DFT results

Formula; Space group; Theory; Atomic volume [Å^3/atom]; observed
Sc5Si3; P63/mcm; r2SCAN+D3; 19.3; -
skutterudite iridium triarsenide; -; BEEF-vdW; 20.1; volume 18.97 Å³/atom (diffraction)
strontium chromate (SrCrO4); P21/c; vdW-DF-cx; 14.2; volume 14.26 Å³/atom (diffraction)
NaCl-type thulium arsenide; -; r2SCAN+rVV10; 23.1; volume 23.28 Å³/atom (diffraction)
B1 magnesia; -; B3LYP; 9.4; volume 9.31 Å³/atom (296 K, diffraction)
Heusler Ru2MnSi; -; PBE; 12.9; -
CsBa2SnS4Cl; P21/c; optB86b-vdW; 30.6; volume 30.44 Å³/atom (153 K, diffraction)
Na2MnGe2Se6; I4/mcm; AM05; 26.6; volume 26.19 Å³/atom (153 K, diffraction)
Cr5B3; I4/mcm; r2SCAN+D3; 8.9; volume 9.91 Å³/atom (diffraction)
MoPt2-type VPt2; Immm; BEEF-vdW; 14.9; volume 14.39 Å³/atom (diffraction)
Tl; P63/mmc; HSE06+D3; 27.7; volume 28.04 Å³/atom (5 K, diffraction)
rutile-type ruthenium oxide; -; SCAN; 10.5; volume 10.45 Å³/atom (diffraction)
BaLa2ZnO5; I4/mcm; HSE06; 15.3; volume 15.38 Å³/atom (diffraction)
rhodium silicide (RhSi); P21/c; RPBE; 13.7; volume 13.04 Å³/atom (diffraction)
antimony arsenide (SbAs); R3m; PBEsol; 25.1; SbAs (R-3m): volume 25.35 Å³/atom (diffraction)
lanthanum orthoferrite perovskite; Pnma; PBE+U; 12.5; volume 12.11 Å³/atom (diffraction)
C15 ScAl2; -; rVV10; 18.0; -
hexagonal chromium monohydride; -; r2SCAN+D3; 7.6; -
AlB2-type manganese diboride; -; HSE06; 8.3; volume 7.93 Å³/atom (diffraction)
Th3N4; R-3m; AM05; 16.5; volume 16.96 Å³/atom (diffraction)
alpha-ThC2; C2/c; r2SCAN; 15.7; volume 14.69 Å³/atom (diffraction)
half-Heusler titanium nickel tin; -; PBE+D3; 16.9; volume 17.47 Å³/atom (diffraction)
thiospinel manganese thiochromite; -; PBE; 18.1; volume 18.45 Å³/atom (diffraction)
chalcopyrite silver aluminum disulfide; -; revPBE; 22.3; volume 20.80 Å³/atom (diffraction)
D023 hafnium trialuminide; -; PET-OMATPES (a learned potential that was trained on r2SCAN), at its own relaxed structure and not DFT's; 16.8; -
gadolinium hexaboride (GdB6); Pm-3m; PBEsol; 9.8; volume 9.93 Å³/atom (diffraction)
Hf2Au; I4/mmm; PBE+D3; 20.0; volume 20.19 Å³/atom (diffraction)
Na3Si17; Fd-3m; SCAN; 19.7; -
C40 CrSi2; P6222; PBEsol; 11.6; volume 12.02 Å³/atom (diffraction)
perovskite samarium scandate; -; RPBE; 13.3; volume 12.70 Å³/atom (diffraction)
Li2Pd3B; P4332; LAK; 13.7; volume 12.83 Å³/atom (diffraction)
alpha-trisodium hexafluoroaluminate; -; HSE06+D3; 11.3; volume 11.79 Å³/atom (295 K, diffraction)